Simulation summary

We ran AMSET without the carriers' screening of phonons (r2SCAN's bands fitted to HSE06's, with spin-orbit coupling) on ZnAlSbTe [R3m] and found that its AMSET thermopower at n = 10¹⁹ cm⁻³ and T = 600 K is -425 uV/K and its electron POP scattering rate at 600 K (undoped crystal) is 45.5 per ps.
We ran r2SCAN+rVV10 on a (01-18) slab of Ca3SnSe4 [R-3m] and found that its surface energy γ is 0.48 J m-2.
When olivine-type Fe2SiSe4 (temperature: 300, grain: 50, mass of: Se, mass: 32.1) is calculated with Boltzmann equation in r2SCAN, with Se's mass set to 32.1, the average phonon linewidth-to-frequency ratio at 300 K from the r2SCAN Boltzmann transport equation with the mass of one element modified is 2.64 %, the wave-like tunneling fraction of the lattice thermal conductivity at 300 K from the Boltzmann transport equation in r2SCAN with the mass of one element altered is 11.25 %, the relative weight of four-phonon processes in the scattering of heat-conducting phonons at 300 K after changing the mass of one atomic species (r2SCAN Boltzmann transport) is 5.6 % and the Λ_50 at 300 K (phonon BTE, r2SCAN, mass of one element changed) is 33.1 nm.
We ran r2SCAN+rVV10 on In4Te3Se [P2/c] and found that its volume is 28.4 Å3/atom.
When AgZn2InS4 [I-42m] is calculated with r²SCAN, the density is 4.56 g/cm^3, the energy relative to competing phases is 18 meV atom⁻¹ and the atomization energy per atom is 3.25 eV atom⁻¹.
When Sc2TeSe2 [Immm] is calculated with strained cells' stresses (r2SCAN+rVV10), the longitudinal (P-wave) modulus fed into AMSET is 91 GPa.
We ran PBE0 on smirnite (Bi2O2(TeO3)) and found that its calculated minimum direct band gap is 4.28 eV, its density is 7.65 g/cm^3 and its energy relative to competing phases is -48 meV atom⁻¹. When it is measured, the band gap is 3.21 eV and the density is 7.78 g/cm³ (smirnite, specific gravity).
We ran r²SCAN on a (10-11) slab of La3MnFeS7 [P63] (remark: may be polar) and found that its surface energy γ is 0.75 J m-2.
We ran r²SCAN on CaIn7 [Fm-3m] and found that its bulk modulus K is 42 GPa.
When Ag5Hg4P8Cl5 [C2/m] is calculated with AMSET (on HSE06's bands), the electron mobility in the photodiode is 25.8 cm2/V·s and the hole mobility in the photodiode is 5.9 cm2/V·s.
We ran r2SCAN+U on Li4Mn3Fe(BO3)4 [P1] and found that its site magnetic moment (max.) is 4.13 μ_B, its μ_0M is 0.00 T and its min(E_non-FM) − E_FM is -7 meV per magnetic atom.
We ran HSE06 on AgScSe2 [P-3m1] and found that its calculated E_gap is 1.52 eV.
We ran r²SCAN on NdOCl [P4/nmm] and found that its maximum directional lattice thermal conductivity at 300 K from the Boltzmann transport equation with r2SCAN is 7.78 W/m·K.
We ran r²SCAN on Co2Al [P4/mmm] and found that its E_form is -0.32 eV atom⁻¹.
When CaLaMgSbO6 [P21] is calculated with r²SCAN, the calculated minimum direct band gap is 4.58 eV.
We ran r2SCAN, from the optical spectrum on Sc2BiSe [R-3m] and found that its free-carrier plasma energy is 3.64 eV.
When ZnInAsSe [R3m] is calculated with HSE06, the largest principal value of the lattice thermal conductivity tensor at 300 K (HSE06, phonon BTE) is 9.79 W/m·K.
When KNa2GdBr6 [R3] is calculated with r2SCAN+rVV10, the volume is 32.4 Å3/atom.
When ZrTi5N4 [C2/m] is calculated with r²SCAN, the calculated E_gap is 0.00 eV.
When Co24Pt5 [I-43m] is calculated with PBEsol, the mean spin polarisation of the phonon-limited current is 98 %, the largest phonon-limited transport spin polarisation along any direction is 98 %, the unsigned mean current spin polarisation with phonon scattering alone is 98 % and the smallest principal value of the phonon-limited resistivity tensor at 300 K is 11.39 μΩ-cm.
When ScGa(BO3)2 [R-3] is calculated with DD-r2SCANH with spin-orbit coupling, the energy by which the lowest direct gap exceeds the band gap with the DD-r2SCANH functional is 0.17 eV.
When rock-salt RaSe is calculated with r2SCAN+rVV10, the magnetic moment is 0.00 μB per atom.
We ran r2SCAN+rVV10 on ZrSiO4 [I41/amd] and found that its density is 4.66 g/cm^3, its energy relative to competing phases is -51 meV atom⁻¹ and its atomization energy per atom is 7.18 eV atom⁻¹. In experiments on it, the density is 4.669 g/cm³ (zircon, X-ray density).
We ran r²SCAN on Sc5GaS4 [I4/m] and found that its current spin polarization P (majority minus minority) is 0.00 %, its lowest plasma frequency ω_p along any direction is 3.57 eV, its plasma frequency maximized over polarization directions is 4.25 eV, its resistivity–mean free path product is 19.2 10⁻¹⁶ Ω m², its best-axis ρλ product is 15.7 10⁻¹⁶ Ω m² and its product of bulk resistivity and mean free path along the least favourable axis is 21.6 10⁻¹⁶ Ω m².